DFT results

intermetallic FeRhPt4 (Amm2, No. 38) was studied in LDA, where its calculated electronic band gap equals 0.00 eV.

Within GGA-PBEsol, Ba2CuAuAs2 (C2/m) (+2.25% shear strain between [010] and [100]) is found to have a calculated electronic band gap of 0.00 eV.

Hf3VSe8 (hafnium vanadium selenide) (R-3m, No. 166) was studied in rev-vdW-DF2, where its calculated electronic band gap equals 0.00 eV.

Within r²SCAN, NbRh5 (Cmmm) is found to have a calculated electronic band gap of 0.00 eV.

Y5AgSe8 (I-4) (+3.38% shear strain between [001] and [100]) was studied in r²SCAN, where its calculated electronic band gap equals 1.82 eV.

Experimentally, YbFe2Ge2 (I4/mmm) has a band gap of 0 eV (a metal, no gap). Within r²SCAN, YbFe2Ge2 (I4/mmm) (no spin) is found to have a calculated electronic band gap of 0.00 eV.

C6H2B2Cl2S4 (P-1) (at 2 GPa) was studied in GW (G0W0 from PBEsol), where its calculated electronic band gap equals 4.72 eV.

Within HISS, Ca2V3O8 (calcium vanadium oxide) (C2/m, No. 12) ((001) biaxial strain, ε = -0.75%) is found to have a calculated electronic band gap of 3.69 eV.